Simulation summary

Calculations on GdMgPd [P6̄2m] with GGA-PBE yield an average volume per atom of 22.4 Å3/atom. In experiments on it, the volume is 21.88 Å³/atom (diffraction).